Calculated properties

| Compound | Space group | System | Method | Remark | Result | measured |
|---|---|---|---|---|---|---|
| In3Ga3Sb2P4 | Cm | under biaxial strain of +1.6% in the (001) plane | r2SCAN | - | atomic volume 26.0 Å³/atom | - |
| scheelite-type PbMoO4 | - | at 9 GPa | PET-OMAD-S (machine-learned potential) | - | atomic volume 13.3 Å³/atom | PbMoO4 (I41/a) at ambient pressure: volume = 14.90 Å³/atom (diffraction) |
| NaLiV2S4 | P-3m1 | - | HSE06 | - | frequency of the lowest Γ-point optical mode (negative values denote imaginary frequencies) 67.50 cm-1 | - |
| RuIr3 | Pmmm | - | PBEsol | - | density of states within about 0.2 eV of the Fermi energy 0.936 states/eV per atom; average Fermi velocity 5.504 10⁵ m/s; polarization-averaged intraband plasma energy 9.741 eV; ρ × λ (directional average) 4.093 10⁻¹⁶ Ω m²; energy difference ΔE with respect to the I4/mmm phase 7.66 meV atom⁻¹ | - |
| Ag2Al2SSe3 | C2 | +2.4% uniaxial strain along [100] | r2SCAN | - | frequency of the lowest Γ-point optical mode (negative values denote imaginary frequencies) 29.01 cm-1; direction-averaged optical dielectric constant 5.903; zero-frequency electronic refractive index (directional average) 2.430 | - |
| Nb4Ir4Ga2BiSb | I-4 | - | PBEsol | - | directional harmonic mean hole mass ⟨1/mh*⟩⁻¹ 0.397 mₑ; Voigt–Reuss–Hill shear modulus 70.22 GPa; Young's modulus (Voigt–Reuss–Hill average) 187.1 GPa; elastic tensor component C11 266.5 GPa; elastic tensor component C12 146.9 GPa | - |
| MnAl3 | Pm-3m | at 12 GPa | HSE06 | doubtful | atomic volume 14.1 Å³/atom | - |
| Ca3MgF8 | Immm | keeping the MgCd3F8 lattice | r2SCAN | - | computed bandgap energy 7.67 eV | - |
| Be2Si2P3Sb | C2 | - | PBEsol+SOC | - | atomic volume 18.1 Å³/atom | - |
| CaLaIrNi | Amm2 | - | PET-OMat-S (machine-learned potential) | - | Voigt–Reuss–Hill shear modulus 25.95 GPa; Young's modulus (Voigt–Reuss–Hill average) 66.90 GPa; Poisson's ratio (Hill) 0.289; isotropic aggregate VP 3.373 km/s; polycrystalline transverse sound velocity 1.838 km/s; Debye temperature ΘD from the average sound velocity 213.9 K | - |
| HgGa4P4Se | R3m | keeping the HgGa4As4Se lattice | PBEsol | - | computed direct band gap 0.211 eV | - |
| TaV4Mo3 | P4/mmm | - | PET-OMat-S (machine-learned potential) | - | elastic tensor component C44 17.10 GPa; Poisson's ratio (Hill) 0.428; isotropic aggregate VP 5.130 km/s; polycrystalline transverse sound velocity 1.822 km/s; Debye temperature ΘD from the average sound velocity 251.0 K | - |
| LaScZn2 | P4/mmm | - | BEEF-vdW | - | formation enthalpy -0.33 eV atom⁻¹ | - |
| Sc3CuO6 | P-1 | under biaxial strain of -1.5% in the (010) plane | PBEsol | without LO-TO splitting | maximum zone-center phonon frequency (no LO-TO splitting) 676 cm-1 | - |
| CaSnI4 | C2/m | - | optB88-vdW | - | computed bandgap energy 2.20 eV | - |
| W3Te5Se | Cm | - | HSE06 | - | computed direct band gap 1.480 eV | - |
| BaLuO6Br | P312 | - | r2SCAN | - | frequency of the lowest Γ-point optical mode (negative values denote imaginary frequencies) 37.59 cm-1; direction-averaged optical dielectric constant 3.561; zero-frequency electronic refractive index (directional average) 1.887 | - |
| Fr2MoAgBr6 | Fm-3m | - | r2SCAN | - | magnetic moment 0.30 Bohr magnetons per atom | - |
| PbTe | P63/mmc | - | OFR2 | - | atomic volume 34.1 Å³/atom | PbTe (Fm-3m): volume = 33.61 Å³/atom (298 K, diffraction) |
| 1T-VSe2 | P-3m1 | +1.6% biaxial strain in the (0001) plane | r²SCAN+D3(BJ) | - | atomic volume 20.5 Å³/atom | - |
| Hf2ZrN | Immm | keeping the Hf2TiN lattice | r²SCAN+SOC | - | density of states within about 0.2 eV of the Fermi energy 0.560 states/eV per atom; average Fermi velocity 3.859 10⁵ m/s | - |
| K2TeI4 | I4/mmm | - | LDA | - | elastic tensor component C33 20.63 GPa; elastic tensor component C44 4.15 GPa; Poisson's ratio (Hill) 0.296; isotropic aggregate VP 2.306 km/s; polycrystalline transverse sound velocity 1.242 km/s; Debye temperature ΘD from the average sound velocity 120.7 K | - |
| MoP | Pnma | - | PBEsol | - | K0 222 GPa | MoP (WC-type hexagonal, P-6m2): bulk modulus = 213 GPa (powder, 300 K, high-pressure synchrotron XRD) |
| HfZrZn2Cu2Al2 | P-4m2 | - | PBEsol | - | density of states within about 0.2 eV of the Fermi energy 0.308 states/eV per atom; Voigt–Reuss–Hill shear modulus 40.51 GPa; Young's modulus (Voigt–Reuss–Hill average) 110.0 GPa; elastic tensor component C11 190.5 GPa; elastic tensor component C12 84.44 GPa; elastic tensor component C13 109.5 GPa | - |